compound  symmetry  case  theory  remark  result  measured
GaSb  No. 205  -  GGA-PBEsol  -  Voigt-Reuss-Hill Poisson ratio ν_VRH 0.263; Vickers hardness HV from an empirical formula 4.405 GPa; speed of sound (longitudinal, polycrystalline) 3.854 km s⁻¹; S-wave velocity of the polycrystalline material 2.184 km s⁻¹; Debye temperature from elastic constants 244.1 K  GaSb (F-43m): microindentation hardness = 469 kgf/mm², longitudinal speed of sound = 4.3 km/s, transverse speed of sound = 2.52 km/s, Debye temperature = 265 K; GaSb (zincblende, F-43m): Poisson's ratio = 0.31
AuSmO2  No. 166  -  MACE-MPA-0 (machine-learned potential)  -  V/N 18.0 Å^3/atom  -
Ni4Au3Si  No. 123  9 GPa  PBEsol+SOC  doubtful: the average over energy may be far from the value at the Fermi level itself, and can even change the other way  mean density of states in a window of roughly ±0.2 eV centred on EF 0.820 states/eV per atom  -
ordered Cd0.125Hg0.125Zn0.75Te  No. 8  +3% strain along the [010] axis, no transverse cell relaxation  Stillinger-Weber (force field)  -  E_strain 6.938 meV/atom; uniaxial tensile stress (negative in compression) 2.489 GPa  -
Au2BeF4  No. 121  cell parameters taken from BeAg2F4  HSE  -  calculated smallest valence-to-conduction band gap at the same k-point 0.957 eV  -
NiCoAs  No. 129  -  RPA@r²SCAN  -  E_f -0.20 eV atom⁻¹  -
SnS2  R-3m  +0.5% biaxial strain in the (10-10) plane  r²SCAN+D3(BJ)  -  V/N 23.2 Å^3/atom  -
PdAs2O6  P-31m  -1% biaxial strain in the (10-10) plane  r²SCAN  -  lattice parameter c 4.606 Å; density ρ 6.234 g/cm3; nearest-neighbor distance averaged over all atoms 1.872 Å; d_min(Pd–first shell) 2.190 Å; distance from palladium to the furthest atom in its first coordination sphere 2.219 Å; strain component in the direction normal to (10-10) 0.844 %  unstrained PdAs2O6 (P-31m): c = 4.656 Å (5 K, neutron powder diffraction)
CuAg2PS4  No. 121  -  MACE-MPA-0 (machine-learned potential)  without LO-TO splitting  maximum zone-center phonon frequency (no LO-TO splitting) 434 1/cm  -
BaSrNb4O12  P2/m  +1.2% biaxial strain in the (100) plane  PET-OMat-S (machine-learned potential)  -  E_strain 1.990 meV/atom; average in-plane stress (tensile positive) 1.858 GPa  -
CsGaTe2  Ama2  +2.25% shear strain between [100] and [001]  optB88-vdW  -  harmonic average of the effective mass of holes over crystal directions 0.954 mₑ  -
InGa3S4  R3m  -  r²SCAN+D3(BJ)  -  CBM effective mass 0.21 mₑ  -
thiourea (CH4N2S)  Pnma  -1.2% uniaxial strain along [001]  HSE06+D3  -  CBM effective mass 1.36 mₑ  -
InW3  No. 123  -  HSE  -  C33 256.5 GPa; C44 133.3 GPa; Voigt-Reuss-Hill Poisson ratio ν_VRH 0.294; speed of sound (longitudinal, polycrystalline) 4.521 km s⁻¹; S-wave velocity of the polycrystalline material 2.441 km s⁻¹; Debye temperature from elastic constants 315.1 K  -
In2AgLiSe4  No. 82  under biaxial strain of +2% in the (100) plane, other dimensions fixed  PBE0  -  calculated bandgap 2.34 eV  -
Ti3Si5C8  No. 156  -  r²SCAN+rVV10  -  magnetic moment per atom 0.05 Bohr magnetons per atom  -
Ir2MgGe2  No. 59  -  r²SCAN  -  E_f -0.37 eV atom⁻¹  -
GdSc2ZnN  P4/mmm  at 2.5 GPa  PBEsol+SOC  -  magnetic moment per atom 1.47 Bohr magnetons per atom  -
Ir2Ta  No. 65  uniaxially strained by -3% along [100]  PET-OMat-S (machine-learned potential)  -  V/N 15.4 Å^3/atom  -
Ga7N2P2As3  No. 160  -  r²SCAN  -  unit-cell parameter a 3.752 Å; lattice parameter c 64.40 Å; density ρ 5.093 g/cm3; nearest-neighbor distance averaged over all atoms 2.215 Å; d_min(As–first shell) 2.361 Å; distance from arsenic to the furthest atom in its first coordination sphere 2.440 Å  -
SnTa2ZrSe8  No. 10  uniaxially strained by +2% along [010]  rev-vdW-DF2  -  E_strain 2.438 meV/atom; uniaxial tensile stress (negative in compression) 1.652 GPa  -
SrSiF6  R-3  -  r²SCANh  -  calculated bandgap 9.05 eV  -
HfTiPd6  P4/mmm  -  HSE03  -  calculated bandgap 0.00 eV  -
delafossite CuScO2  No. 166  -  HSE03  -  CBM effective mass 0.69 mₑ  -
Ru7Rh  No. 225  -  r²SCAN-L  -  mean density of states in a window of roughly ±0.2 eV centred on EF 1.039 states/eV per atom  -
TiTaCu5Pt  Pmm2  -  WC  -  mean density of states in a window of roughly ±0.2 eV centred on EF 0.700 states/eV per atom  -
Tl6Zr  No. 225  -  PET-MAD-S 1.6 (machine-learned potential)  without LO-TO splitting  maximum zone-center phonon frequency (no LO-TO splitting) 147 1/cm  -
PdRuSc2  No. 225  -  PET-MAD-S 1.6 (machine-learned potential)  -  bulk modulus 120 GPa  -
GaCo3C  No. 221  -  MACE-MPA-0 (machine-learned potential)  -  speed of sound (longitudinal, polycrystalline) 6.351 km s⁻¹; S-wave velocity of the polycrystalline material 3.338 km s⁻¹; Debye temperature from elastic constants 508.8 K  -
SnCsTe2  No. 140  -  r²SCAN  -  E_f -0.68 eV atom⁻¹  -
Zr8Lu  No. 191  -  GGA-PBEsol  -  bulk modulus 95 GPa  -
Zn3CdGa2N2O4  P1  +0.75% uniaxial strain along [100]  HSE  -  calculated bandgap 2.17 eV  -